Simulation summary

formula; symmetry; case; method; result; experiment
Y2InN; R-3m; -; AM05; "density of states within about 0.2 eV of the Fermi level 0.595 states/eV per atom; mean Fermi velocity 4.097 10⁵ m/s"; -
V6N; P-31m, No. 162; -; r2SCAN; density of states within about 0.2 eV of the Fermi level 1.284 states/eV per atom; -
TiCuPt; P6_3/mmc, No. 194; -; r²SCAN+rVV10; density of states within about 0.2 eV of the Fermi level 0.714 states/eV per atom; -
Mg4AuGa; I422, No. 97; -; AM05; density of states within about 0.2 eV of the Fermi level 0.366 states/eV per atom; -
Ta2Pb2CGe3; Pmm2, No. 25; -; PBEsol; density of states within about 0.2 eV of the Fermi level 0.459 states/eV per atom; -
NbRuSi; P-6m2, No. 187; biaxial ε∥ = +3%, (10-10) plane; BLYP; "density of states within about 0.2 eV of the Fermi level 0.670 states/eV per atom; mean Fermi velocity 4.282 10⁵ m/s; energy relative to the unstrained cell 24.03 meV/atom; mean in-plane stress, positive in tension 7.635 GPa"; -
PdCoO2 delafossite; -; pressure: 2.5 GPa; PBEsol; "density of states within about 0.2 eV of the Fermi level 0.155 states/eV per atom; mean Fermi velocity 5.476 10⁵ m/s; Drude plasma energy (mean over directions) 3.622 eV; Drude plasma energy (in the basal plane) 4.430 eV; resistivity times mean free path, ρλ (mean over directions) 22.45 10⁻¹⁶ Ω m²; resistivity times mean free path, ρλ (in the basal plane) 15.01 10⁻¹⁶ Ω m²"; "PdCoO2 (R-3m): plasma energy 0.285 eV (along c, at room temperature, from a fit to reflectance spectra, on a single crystal); PdCoO2 (R-3m) at ambient pressure: plasma energy 4.09 eV (single crystal, in the basal plane, Drude fit to the optical conductivity)"
ordered Sn0.375Si0.125Ge0.5; Pmm2, No. 25; pressure: 6 GPa; PBEsol; density of states within about 0.2 eV of the Fermi level 0.068 states/eV per atom; -
Al4AsS3; I4/mmm, No. 139; under uniaxial strain of +2.4% in the [001] direction; PBEsol; "density of states within about 0.2 eV of the Fermi level 0.326 states/eV per atom; energy relative to the unstrained cell 3.635 meV/atom; uniaxial stress, positive in tension 2.719 GPa"; -
rock salt zirconium(IV) carbide; -; biaxial ε∥ = -1.5%, (110) plane; PBEsol; "density of states within about 0.2 eV of the Fermi level 0.150 states/eV per atom; mean Fermi velocity 5.428 10⁵ m/s; energy relative to the unstrained cell 9.418 meV/atom; mean in-plane stress, positive in tension -8.117 GPa"; -
VZn3; P6_3/mmc, No. 194; -; TM; "density of states within about 0.2 eV of the Fermi level 0.401 states/eV per atom; spin polarisation near the Fermi level 1.15 %; largest spin moment on one atom 0.975 μB"; -
Sc2AlSi2; Immm; -; WC; density of states within about 0.2 eV of the Fermi level 0.512 states/eV per atom; -